| Crystal | Space group | System | Theory | Remark | Result | experiment |
|---|---|---|---|---|---|---|
| Hf2Ta | P-3m1 | - | r2SCAN | - | net moment 0.00 μB/atom | - |
| Al<sub>3</sub>MgGeN<sub>5</sub> | C222<sub>1</sub>, #20 | (150) face | r2SCAN | - | surface energy 2.29 J/m2 | - |
| SnPtO<sub>4</sub> | I4<sub>1</sub>md, #109 | temperature: 300 | HSE06 | - | lattice thermal conductivity along c at 300 K by the Boltzmann equation in HSE06 48.09 W/(m K) | - |
| NaSnCl3 | R3c | - | r2SCAN | - | bulk modulus 9 GPa | - |
| Sc<sub>3</sub>Ba<sub>8</sub>Sb<sub>5</sub>O<sub>24</sub> | Pm-3m, #221 | - | r2SCAN | - | energy of formation -2.76 eV/atom | - |
| trigonal NdCu2BS4 | P3_121 | (10-14) slab | r2SCAN | - | surface energy 0.63 J/m2 | - |
| CsGe<sub>2</sub>Br<sub>5</sub> | P1, #1 | - | r2SCAN | - | electronic permittivity by r2SCAN 4.65 | - |
| Ta4Ir4Sn3Sb | P-43m | - | r2SCAN | - | net moment 0.00 μB/atom | - |
| CrMnSi4 | P6222 | - | r2SCAN | - | density 5.25 g/cm³; energy above competing phases 93 meV/atom; cohesive energy 4.39 eV/atom; states at Fermi level 0.29 per eV per atom | - |
| Ti3VN3 | Cm | (201) surface | PBEsol | - | surface energy 2.14 J/m2 | - |
| Ru<sub>2</sub>TiLi | Fm-3m, #225 | - | r2SCAN | - | energy of formation -0.18 eV/atom | - |
| CuAuInAlTe4 | I-4 | - | r2SCAN | - | volume 30.1 Å³/atom | - |
| aluminum tantalate | I4<sub>1</sub>md, #109 | temperature: 300 | HSE06 | - | lattice thermal conductivity in its best direction at 300 K by the Boltzmann equation in HSE06 10.97 W/(m K); mean lattice thermal conductivity with one isotope of each element at 300 K by the Boltzmann equation in HSE06 10.86 W/(m K); share of the heat-carrying phonons' scattering that is by four-phonon collisions at 300 K by the Boltzmann equation in HSE06 4.8 %; free path beyond which half of the heat is carried at 300 K by the Boltzmann equation in HSE06 42.0 nm; lattice thermal conductivity along a at 300 K by the Boltzmann equation in HSE06 10.97 W/(m K); lattice thermal conductivity along b at 300 K by the Boltzmann equation in HSE06 10.97 W/(m K) | AlTaO4 (C2/m): thermal conductivity = 3.9 W/(m K) (polycrystal, 94.5% dense, 298 K, laser flash with DSC heat capacity) |
| SnGeTe2 | R3m | - | AMSET without the carriers' screening of phonons (r2SCAN's bands fitted to HSE06's, with spin-orbit coupling) | - | Seebeck coefficient with 10¹⁹ holes per cm³ at 900 K by AMSET 111 μV/K; rate at which polar phonons scatter holes in the pure crystal at 900 K 63.1 per ps; share of polar phonons in the pure crystal's scattering of holes at 900 K 76 %; conductivity with 10¹⁹ holes per cm³ at 900 K by AMSET 176 S/cm | - |
| perovskite mercury titanate | R-3c, #167 | - | r2SCAN+rVV10 | - | net moment 0.00 μB/atom | - |
| HgZn3Te4 | Pmn21 | (010) surface | r2SCAN+rVV10 | - | surface energy 0.33 J/m2 | - |
| Au<sub>2</sub>Ta | P6/mmm, #191 | (10-11) face | r2SCAN+rVV10 | - | work function 4.85 eV | - |
| TiVO3 | Pna21 | - | r2SCAN+U | - | shear modulus 58 GPa; Young's modulus 153 GPa | - |
| 2H-aluminum phosphide | - | - | LDA | - | reflectance at 58.4 nm by TDDFT 4.6 %; reflectance at 30.4 nm by TDDFT 0.16 %; depth of absorption at 58.4 nm by TDDFT 63.9 nm; depth of absorption at 30.4 nm by TDDFT 288.8 nm | - |
| Os8Ga4Sn3Ge6 | C2/c | temperature: 300 | Boltzmann equation in r2SCAN | - | mean lattice thermal conductivity in r2SCAN at 300 K 0.87 W/(m K); lattice thermal conductivity in its worst direction at 300 K by the Boltzmann equation in r2SCAN 0.82 W/(m K); ratio of the best direction's lattice thermal conductivity to the worst's at 300 K by the Boltzmann equation in r2SCAN 1.15; mean width of the phonons, as a share of their frequency, in r2SCAN at 300 K 5.0 %; share of the lattice thermal conductivity that is tunnelling between modes at 300 K by the Boltzmann equation in r2SCAN 53.05 % | - |
| Zr2Nb2C3Cl2 | P-3m1 | - | r2SCAN+rVV10 | - | net moment 0.00 μB/atom | - |
| BaNaBr<sub>3</sub> | Cmcm, #63 | - | r2SCAN | - | lattice thermal conductivity in its best direction at 300 K by the Boltzmann equation in r2SCAN 0.77 W/(m K) | - |
| GaGe<sub>6</sub>As | I-42m, #121 | temperature: 300 | Boltzmann equation in r2SCAN | - | mean lattice thermal conductivity in r2SCAN at 300 K 35.2 W/(m K); lattice thermal conductivity in its worst direction at 300 K by the Boltzmann equation in r2SCAN 33.31 W/(m K); ratio of the best direction's lattice thermal conductivity to the worst's at 300 K by the Boltzmann equation in r2SCAN 1.09; mean width of the phonons, as a share of their frequency, at 300 K by the Boltzmann equation in r2SCAN 0.48 %; share of the lattice thermal conductivity that is tunnelling between modes at 300 K by the Boltzmann equation in r2SCAN 0.97 % | - |
| lanthanum oxyiodide | P4/nmm, #129 | temperature: 300 | Boltzmann equation in PET-MAD, on a structure that the potential relaxed and DFT didn't | - | share of the lattice thermal conductivity that is tunnelling between modes at 300 K by the Boltzmann equation in a learned potential 2.00 %; share of the heat-carrying phonons' scattering that is by four-phonon collisions at 300 K by the Boltzmann equation in a learned potential 12.0 %; free path beyond which half of the heat is carried at 300 K by the Boltzmann equation in a learned potential 14.8 nm; lattice thermal conductivity along a at 300 K by the Boltzmann equation in a learned potential 5.66 W/(m K); lattice thermal conductivity along b at 300 K by the Boltzmann equation in a learned potential 5.66 W/(m K); lattice thermal conductivity along c at 300 K by the Boltzmann equation in a learned potential 0.71 W/(m K) | - |
| PdCuO<sub>2</sub> | I4<sub>1</sub>22, #98 | temperature: 300 | Boltzmann equation in the hybrid HSE06 | without scattering by spins | mean lattice thermal conductivity in HSE06 at 300 K 75.8 W/(m K); lattice thermal conductivity in its worst direction at 300 K by the Boltzmann equation in HSE06 71.92 W/(m K); ratio of the best direction's lattice thermal conductivity to the worst's at 300 K by the Boltzmann equation in HSE06 1.08 | - |
| Ti<sub>4</sub>MnPb<sub>5</sub>O<sub>15</sub> | P4, #75 | - | r2SCAN | - | bulk modulus 74 GPa | - |
| thallium indium disulfide-III | - | temperature: 600, bands: hse06, carriers: electrons, doping: 19 | strained cells' levels (r2SCAN, without spin-orbit coupling) | - | electrons' deformation potential 1.4 eV | - |
| Heusler TiFe<sub>2</sub>Si | - | - | r2SCAN | - | bulk modulus 251 GPa | - |
| Ti<sub>2</sub>Ac<sub>2</sub>O<sub>7</sub> | Cmc2<sub>1</sub>, #36 | - | HSE06 | - | theoretical band gap 4.43 eV | - |
| CoMn<sub>3</sub>Hf<sub>2</sub> | P4<sub>3</sub>32, #212 | - | r2SCAN | - | net moment 1.36 μB/atom | - |
| BiYCl<sub>6</sub> | R3, #146 | - | PBEsol | - | bulk modulus 5 GPa | - |
| Sn<sub>2</sub>Au<sub>2</sub>MgLi | P-4m2, #115 | - | PBEsol | - | density 8.53 g/cm³; states at Fermi level 0.40 per eV per atom | - |